At the OFR2 level, Y3Ga (Pm-3m) shows a mean atomic volume of 25.7 Å3/atom.
According to BEEF-vdW, AgNiMg2 (P4/mmm) has a mean atomic volume of 16.7 Å3/atom.
According to HSE06 hybrid DFT, Cd3SbBr3 (Pm) has a mean atomic volume of 38.8 Å3/atom.
According to M06-SX, ScLa3S (Pm-3m) has a mean atomic volume of 35.3 Å3/atom.
At the r2SCAN+SOC level, AuCuIn4 (P4/mmm) (+1% biaxial strain in the (110) plane) shows a mean atomic volume of 22.3 Å3/atom.
At the r2SCAN meta-GGA level, In5As3SO2 (Pmm2) (+1.6% uniaxial strain along [100]) shows a mean atomic volume of 26.4 Å3/atom.
According to r2SCAN meta-GGA, La2In (I4/mmm) has a mean atomic volume of 31.2 Å3/atom.
At the optB86b-vdW level, ZnLiAgTe2 (P3m1) shows a mean atomic volume of 24.4 Å3/atom.
According to TM, NaK2RbI4 (P2/m) has a mean atomic volume of 41.6 Å3/atom.
According to TM, Sc2O2S (scandium oxysulphide) (P-3m1) has a mean atomic volume of 13.6 Å3/atom. As measured, Sc2O2S (P63/mmc) has a volume of 13.43 Å³/atom (diffraction).
At the r2SCAN meta-GGA level, Al4GaAs4P (I-4m2) shows a mean atomic volume of 22.3 Å3/atom.
At the MACE-MPA-0 (machine-learned potential) level, In2Cu3Ni (P-3m1) (+2.4% biaxial strain in the (10-10) plane) shows a mean atomic volume of 15.1 Å3/atom.
According to HSE06 hybrid DFT, Ag4SnSb (P4/mmm) has a mean atomic volume of 20.5 Å3/atom.
According to MACE-MPA-0 (machine-learned potential), MgCdPd3Si (R3m) (-0.8% uniaxial strain along [1-100]) has a mean atomic volume of 16.4 Å3/atom.
At the HSE06 hybrid DFT level, CuPd2Mg (P4/mmm) shows a mean atomic volume of 14.5 Å3/atom.
At the HSE12+SOC level, Rh4Y3La (Cm) shows a mean atomic volume of 21.5 Å3/atom.
At the DFT (PBEsol) level, Sr4GeS5 (I4) (at 2 GPa) shows a mean atomic volume of 24.7 Å3/atom.
According to MACE-MPA-0 (machine-learned potential), AlInBeS4 (I-4) has a mean atomic volume of 21.5 Å3/atom.
At the DFT-LDA level, WRu2Ga (Fm-3m) shows a mean atomic volume of 13.8 Å3/atom.
According to HSE06 hybrid DFT, Ca5Cu (P4/mmm) has a mean atomic volume of 36.7 Å3/atom.
At the vdW-DF-cx level, NbNaO2 (R3m) shows a mean atomic volume of 11.1 Å3/atom. In the lab, NbNaO2 (P63/mmc) shows a volume of 11.01 Å³/atom (diffraction).
At the GAM level, Nb3TiB4 (Pmm2) shows a mean atomic volume of 10.8 Å3/atom.
According to r2SCAN+rVV10, Sc3SiC (Pm-3m) has a mean atomic volume of 17.1 Å3/atom.
At the MACE-MPA-0+D3(BJ) (machine-learned potential) level, ZrSe2Br2 (C2/m) (-2.4% biaxial strain in the (001) plane) shows a mean atomic volume of 26.4 Å3/atom.
According to PET-OMAD-S (machine-learned potential), Zr3HfC (Pm-3m) has a mean atomic volume of 19.0 Å3/atom.
According to PET-OMat-S (machine-learned potential), AlCoVLi (F-43m) (-1.2% biaxial strain in the (001) plane) has a mean atomic volume of 11.8 Å3/atom.
According to WC, SnNi (P63/mmc) (+0.75% uniaxial strain along [0001]) has a mean atomic volume of 16.8 Å3/atom. In experiments on unstrained SnNi (P63/mmc), the volume is 18.18 Å³/atom (diffraction).
At the r2SCAN meta-GGA level, ScBiSbInO6 (R3) (at 2 GPa) shows a mean atomic volume of 14.3 Å3/atom.
At the MACE-MPA-0 (machine-learned potential) level, Al5CoY (P4/mmm) shows a mean atomic volume of 17.2 Å3/atom.
At the DFT (PBEsol) level, Al2Ni2ScLa (P-3m1) shows a mean atomic volume of 18.3 Å3/atom.
At the rev-vdW-DF2 level, 1T-zirconium disulphide shows a mean atomic volume of 22.4 Å3/atom.
According to HSE06 hybrid DFT, NaGaH4 (sodium tetrahydridogallate) (F-43m) has a mean atomic volume of 14.0 Å3/atom. In experiments on NaGaH4 (Cmcm), the volume is 13.32 Å³/atom (diffraction).